| Formula | Symmetry | System | Theory | Remark | Result | experiment |
|---|---|---|---|---|---|---|
| CuNbO$_3$ | R$\bar{3}$c | -2.4% uniaxial strain along [1-100] | PET-OMat-S (machine-learned potential) | - | volume 11.4 Å³ per atom | unstrained CuNbO3 (C2/m): volume 13.54 Å³/atom (diffraction) |
| Sr4RhTaO8 | C2/m | - | DFT-PBEsol | - | shortest distance from Ta to its first shell of neighbours 1.939 Å; longest distance from Ta to its first shell of neighbours 1.992 Å | - |
| MoSiC$_2$ | P6$_3$mc | - | AM05+SOC | - | calculated band gap 0.00 eV | - |
| mercury scandium sulfide (HgSc2S4) | No. 111 | - | DFT-PBEsol | doubtful: it includes the strain energy of another functional's geometry | formation energy -1.21 eV per atom | - |
| RbSrLaTeO$_6$ | F$\bar{4}$3m | at 6 GPa | HSE06@PBE | - | calculated smallest direct gap 5.404 eV | - |
| B2 CsI | - | - | DFT-PBEsol | - | calculated band gap 3.84 eV | band gap 6.2 eV |
| In$_2$AlP$_2$Sb | Imm2 | +2% uniaxial strain along [001], other dimensions held | PBE0@PBE | - | calculated smallest direct gap 1.441 eV | - |
| Al$_3$GaSb$_2$As$_2$ | Cmm2 | +2.4% biaxial strain in the (001) plane | PET-OMAD-S (machine-learned potential) | - | volume 26.4 Å³ per atom | - |
| BiSb$_3$Se$_2$Te$_4$ | R3m | - | PET-OMat-S+D3(BJ) (machine-learned potential) | - | formation energy -0.22 eV per atom | - |
| Ga$_2$AlAs$_3$ | Imm2 | - | DFT-PBEsol | - | hole mass (harmonic mean over directions) 0.129 m_e | - |
| Ta2WMoP4 | Pm | - | DFT-PBEsol | - | calculated band gap 0.00 eV | - |
| Sn$_3$C$_2$Ge | I$\bar{4}$m2 | - | PET-MAD-S 1.6 (machine-learned potential) | - | bulk modulus 95 GPa | - |
| Hf$_2$Au$_3$Al$_3$ | Amm2 | - | SevenNet-0 (machine-learned potential) | - | formation energy -0.50 eV per atom | - |
| LiNbO$_3$ | P4/mbm | - | DFT-PBEsol | - | bulk modulus 153 GPa | LiNbO3 (R3c): bulk modulus 115.4 GPa (single crystal, 298 K, constant E, Reuss value from measured single-crystal elastic constants) |
| TaC | P63/mmc | started as NiAs type | DFT-r2SCAN | - | density of states within about 0.2 eV of the Fermi level 0.354 states/eV per atom; energy relative to the rocksalt structure 341.1 meV/atom | - |
| Zn$_2$PbSn | Pm | -1% biaxial strain in the (001) plane | MACE-MPA-0 (machine-learned potential) | doubtful | volume 22.9 Å³ per atom | - |
| KNiW2O8 | P-3m1 | - | PBE+U | - | volume 17.8 Å³ per atom | - |
| Ta$_2$GeSi$_3$ | C2 | - | DFT-r2SCAN | doubtful: it includes the strain energy of another functional's geometry | formation energy -0.32 eV per atom | - |
| Al$_4$AsP$_3$ | P$\bar{4}$3m | on the lattice of Ga4AsP3 | DFT-PBE | - | static dielectric constant 10.7 | - |
| alpha-LiAlO2 | R-3m | +1% biaxial strain in the (0001) plane | DFT-PBE | - | calculated smallest direct gap 6.053 eV | - |
| BiFeO3 | R3m | at 2.5 GPa | DFT-r2SCAN | - | density of states within about 0.2 eV of the Fermi level 0.375 states/eV per atom; spin polarisation near the Fermi level -45.88 % | - |
| CuAlTi2O6 | R3 | -3% uniaxial strain along [1-100] | rigid-ion Morse (force field) | without LO-TO splitting | highest zone-center phonon 862 cm⁻¹ | - |
| SiGe | P6$_3$/mmc | - | MACE-MPA-0 (machine-learned potential) | - | volume 18.4 Å³ per atom | - |
| rock-salt YbSe | - | - | SevenNet-0 (machine-learned potential) | - | volume 25.9 Å³ per atom | volume 26.09 Å³/atom (diffraction) |